Al1 O4 P1 (C222, no. 21) by r²SCAN => ε<sub>∞</sub> 1.69, lowest optical phonon frequency ω<sub>opt</sub>(Γ) 19 1/cm, highest optical phonon frequency for q → 0 including the nonanalytic term 1274 1/cm [experiment: Al1 O4 P1 (P3221): electronic permittivity = 2.35 (along c, optical value quoted from Weber's handbook)]
C-type AlP<sub>3</sub>O<sub>9</sub> by r²SCAN => ε<sub>∞</sub> 2.56
Cl3 Cr1 K1 (C2/c, no. 15) by PBEsol+U => ε<sub>∞</sub> 4.32, lowest optical phonon frequency ω<sub>opt</sub>(Γ) -30 1/cm, highest optical phonon frequency for q → 0 including the nonanalytic term 335 1/cm
Ba1 O6 Pa2 (I4/mmm, no. 139) by r²SCAN => ε<sub>∞</sub> 5.12, lowest optical phonon frequency ω<sub>opt</sub>(Γ) 80 1/cm, highest optical phonon frequency for q → 0 including the nonanalytic term 623 1/cm
perovskite LuGaO<sub>3</sub> by DFT-LDA => ε<sub>∞</sub> 4.57, lowest optical phonon frequency ω<sub>opt</sub>(Γ) 78 1/cm, highest optical phonon frequency for q → 0 including the nonanalytic term 673 1/cm
Nb2 O6 Sr1 (P6<sub>3</sub>/mcm, no. 193) by r²SCAN => ε<sub>∞</sub> 4.10, lowest optical phonon frequency ω<sub>opt</sub>(Γ) -103 1/cm, highest optical phonon frequency for q → 0 including the nonanalytic term 743 1/cm
ZrH2Si2O5 (C2) by r²SCAN => ε<sub>∞</sub> 2.55
F1 Lu1 S1 (P4/nmm, no. 129) by r²SCAN => ε<sub>∞</sub> 5.46, lowest optical phonon frequency ω<sub>opt</sub>(Γ) 82 1/cm, highest optical phonon frequency for q → 0 including the nonanalytic term 433 1/cm
1T'''-MoS<sub>2</sub> (P31m, no. 157) by r²SCAN => ε<sub>∞</sub> 18.30 [experiment: MoS2 (P63/mmc): electronic permittivity = 6.2 (single crystal, along c, oscillator fit to polarized infrared reflectance)]
Ba1 K1 Nb1 O4 (C2/m, no. 12) by r²SCAN => ε<sub>∞</sub> 3.07, lowest optical phonon frequency ω<sub>opt</sub>(Γ) 26 1/cm, highest optical phonon frequency for q → 0 including the nonanalytic term 838 1/cm
In1 Li1 S2 (Pm, no. 6) by r²SCAN => ε<sub>∞</sub> 4.69, lowest optical phonon frequency ω<sub>opt</sub>(Γ) 27 1/cm, highest optical phonon frequency for q → 0 including the nonanalytic term 446 1/cm
B1 Li1 O2 (Pna2<sub>1</sub>, no. 33) by HSE => ε<sub>∞</sub> 2.76, lowest optical phonon frequency ω<sub>opt</sub>(Γ) 254 1/cm, highest optical phonon frequency for q → 0 including the nonanalytic term 1245 1/cm